Computed values

Sr8P5H (I-4); r2SCAN+rVV10 shifted to the HSE06 gap; n(E ⊥ c) at 589 nm: 3.02; c-axis refractive index at 589 nm: 3.15
BaAgPuO5 (C2/c); r2SCAN meta-GGA; computed minimum direct energy gap: 1.25 eV; computed band gap including spin-orbit coupling: 0.89 eV
C4H16As2N2O8 (P21/c); r2SCAN+rVV10; atomic volume: 8.4 Å³ per atom; vs lab value: volume = 8.99 Å³/atom (293 K, diffraction)
monoclinic Zr3Te (P2_1/m, #11); r2SCAN meta-GGA; minimum Zr–Te interatomic distance: 2.99 angstrom
monoclinic YCo3P2 (C2/m, #12); r2SCAN meta-GGA; formation energy per atom: -0.85 eV/atom
orthorhombic MoPt3 (Pmmn, #59); r2SCAN meta-GGA; number of 4d electrons per molybdenum atom in filled states: 5.1; centre of gravity of the occupied Mo 4d states with respect to the Fermi energy: -3.40 eV; number of 5d electrons per platinum atom in filled states: 8.9; centre of gravity of the occupied Pt 5d states with respect to the Fermi energy: -4.00 eV
KTl3In2Cl6 (C2/m); r2SCAN+rVV10; E_above_hull: 67 meV atom⁻¹; cohesive energy: 3.04 eV/atom; ρ: 4.79 g/cm3; formation energy with SOC: -1.228 eV/atom
ZnCo(HPO3)2·5H2O (P-1); r2SCAN+U; atomic volume: 9.9 Å³ per atom
monoclinic Ag2Mn2TaS6 (C2/m, #12); r2SCAN meta-GGA; magnetization M: 0.00 μB per atom
tetragonal EuCr2As2 (I4/mmm, #139); r2SCAN meta-GGA (remark: metallic, and in good metals electrons carry most of the heat); ratio of bulk modulus to shear modulus: 1.97; v_l: 3.91 km/s; sound velocity v_T (shear mode): 2.15 km/s; mean sound speed: 2.40 km/s; θ_D: 263 K; minimum lattice thermal conductivity: 0.62 W m⁻¹ K⁻¹
hexagonal CaAl2O4; HSE06 hybrid DFT; computed energy gap: 5.99 eV
monoclinic Bi2RhS4Cl (C2/m, #12); HSE06 hybrid DFT; computed energy gap: 1.35 eV
hexagonal Sc4Al3 (P6/mmm, #191); r2SCAN meta-GGA; aluminum electric field gradient (V_zz): 1.37 ×10²¹ V/m²; (V_xx − V_yy)/V_zz at the Al site: 0.03; magnitude of the Al quadrupole coupling constant: 4.85 MHz; highest ν_NQR(Al): 1.46 MHz
tetragonal V2Sn (I4/mmm, #139); r2SCAN meta-GGA; stiffness coefficient c11: 200 GPa; stiffness coefficient c12: 60.3 GPa; stiffness coefficient c13: 71.9 GPa; stiffness coefficient c33: 231 GPa; stiffness coefficient c44: 102 GPa; stiffness coefficient c66: 92.3 GPa
orthorhombic Ni4SnAs3 (Imm2, #44); r2SCAN meta-GGA; unscreened free-electron (Drude) plasma energy: 5.29 eV; minimum unscreened plasma energy over polarizations: 4.68 eV; energy of the lowest-lying plasmon: 18.50 eV; LSPR quality factor −ε′/ε″ (λ = 633 nm): 0.51; total solar absorptance of an opaque surface: 37 %; light transmittance τ_v of a 10 nm layer: 32 %
monoclinic Y4As2PSe (P2/m, #10); r2SCAN meta-GGA; formation energy per atom: -1.94 eV/atom